Calculated properties

Compound, Symmetry, Case, Functional, Remark, Result, measured
Tb(SH)S, "P2_1/m, #11", -, DFT-r2SCAN, -, electron-phonon coupling λ with 0.1 electrons per atom in r2SCAN 0.80; logarithmic mean energy of the phonons that couple with 0.1 electrons per atom in r2SCAN 12.5 meV; superconducting temperature by anisotropic theory with 0.1 electrons per atom in r2SCAN 6.6 K; superconducting temperature with 0.1 electrons per atom in r2SCAN 6.5 K, -
SiTe, "Cmc2_1, #36", -, r2SCAN+rVV10, -, hydrostatic piezoelectric coefficient 9.1 pC/N; least principal strain coefficient in a field along the polar axis -2.03 pC/N; largest piezoelectric shear coefficient 21.8 pC/N; largest coupling of a shear thickness vibration 3.5 %, -
Ca7Pb3N2, "Cmmm, #65", -, DFT-r2SCAN, -, bulk modulus 49 GPa, -
Al4CO4, "Cmc2_1, #36", -, DFT-r2SCAN, -, calculated least direct gap 4.48 eV, -
PrBi, Fm-3m, -, r2SCAN+rVV10, -, volume 34.7 Å³/atom, -
SrSn2P2, "R-3m, #166", -, Boltzmann equation in r2SCAN+rVV10, without scattering by electrons, ratio of the best direction's lattice thermal conductivity to the worst's at 300 K by the Boltzmann equation in r2SCAN 1.74; lattice thermal conductivity in its worst direction at 300 K by the Boltzmann equation in r2SCAN 4.75 W/(m K); mean lattice thermal conductivity at 300 K by the Boltzmann equation in r2SCAN 7.09 W/(m K), -
Ag2PdO2, Immm, -, phonons at Γ and the response to a field (r2SCAN), -, "static permittivity, as AMSET was given it 22.7; polar phonon's effective energy 18 meV", -
BaSm2CoO5, "Immm, #71", -, r2SCAN+U, 4f moments left out, net moment 0.00 μB/atom, -
K2SiAs2, "Ibam, #72", -, DFT-HSE06, -, calculated least direct gap 2.09 eV; calculated band gap with spin-orbit coupling 1.70 eV, -
Sr4N2Se, Pnma, "temperature: 300, grain: 20", "Boltzmann equation in PET-MAD, on a structure that the potential relaxed and DFT didn't", -, mean lattice thermal conductivity in grains of 20 nm at 300 K by the Boltzmann equation in a learned potential 1.31 W/(m K), -
γ-Fe2WO6, -, transition: Néel, "r2SCAN+U fit to orders, Monte Carlo", -, Néel temperature by the fit to orders 195 K, -
SrGa4Se7, Pmn21, -, perturbation theory (r2SCAN), -, "electronic permittivity, as AMSET was given it 6.3", -
Li2Sn2S3, "C2/m, #12", -, "r2SCAN+rVV10, calibrated", -, isomer shift of ¹¹⁹Sn 2.86 mm/s, -
Re2N, P-31m, -, DFT-r2SCAN, -, bulk modulus 354 GPa, "Re2N (P63/mmc): bulk modulus = 401 GPa (powder, experimental bulk modulus from cited work)"
Sr4SnN4, "P-1, #2", -, DFT-HSE06, -, lattice thermal conductivity in its best direction at 300 K by the Boltzmann equation in HSE06 3.07 W/(m K), -
Li2BeSiS4, "I-4, #82", -, DFT-r2SCAN, -, shear modulus 29 GPa; Young's modulus 73 GPa, -
Li3MgZn(01-18) surface, "R3m, #160", -, DFT-r2SCAN, -, surface energy 0.69 J/m2, -
Ta8Ru, "R-3, #148", -, r2SCAN+rVV10, -, volume 17.3 Å³/atom, -
Ag6OsCl12, "R-3, #148", -, r2SCAN+rVV10, -, shear modulus 10 GPa; Young's modulus 27 GPa, -
BeAl2SiN4, Pc, -, DFT-r2SCAN, -, energy of formation -1.50 eV/atom, -
Cu2InGaS4, "I-4, #82", -, r2SCANh, -, calculated least direct gap 1.55 eV; calculated band gap with spin-orbit coupling 1.53 eV; density 4.60 g/cm³; energy above competing phases 3 meV/atom, -
Cu2ZnIn2S5, "C222_1, #20", -, DFT-HSE06, -, calculated least direct gap 1.46 eV, -
FeCo5Ga2, "I4/mmm, #139", -, r2SCAN+DMFT at 600 K with a fixed double counting, -, resistivity's change with a tenth of the assumed scattering rate 7 %; paramagnet's power factor at 600 K by DMFT 0.0 μW/(cm K²); paramagnet's electronic thermal conductivity at 600 K by DMFT 10.6 W/(m K), -
Tb3PdGe3, "C2/m, #12", -, DFT-r2SCAN, -, shear modulus 57 GPa; Young's modulus 142 GPa, -
Co4Ni3, "R-3m, #166", -, r2SCAN+rVV10, -, bulk modulus 232 GPa, -
Fe13Ge3(221) surface, "Pm-3m, #221", -, DFT-r2SCAN, -, surface energy 2.11 J/m2, -
RbHoBr4, "C2/c, #15", -, r2SCAN+rVV10, -, density 3.59 g/cm³; energy above competing phases 53 meV/atom, -
TiO(SO4), "C2/c, #15", -, DFT-r2SCAN, -, volume 12.0 Å³/atom, "TiO(SO4) (Pnma): volume = 12.95 Å³/atom (298 K, diffraction)"
Sr3(BO3)2, "Pnnm, #58", -, DFT-r2SCAN, -, net moment 0.00 μB/atom, -
Hf3SiO8, "P-43m, #215", -, Boltzmann equation in r2SCAN, -, "share of the lattice thermal conductivity that is tunnelling between modes at 300 K by the Boltzmann equation in r2SCAN 6.33 %; ratio of the best direction's lattice thermal conductivity to the worst's at 300 K by the Boltzmann equation in r2SCAN 1.00; lattice thermal conductivity in r2SCAN at 300 K in the worst direction 6.40 W/(m K); mean width of the phonons, as a share of their frequency, at 300 K by the Boltzmann equation in r2SCAN 1.92 %; mean lattice thermal conductivity at 300 K by the Boltzmann equation in r2SCAN 6.40 W/(m K)", -
Ti3MnCo4(01-15) surface, "R-3m, #166", -, DFT-r2SCAN, -, surface energy 2.65 J/m2, -
CuIn2PSe2, I-4m2, (001) surface, r2SCAN+rVV10, may be polar, surface energy 1.15 J/m2, -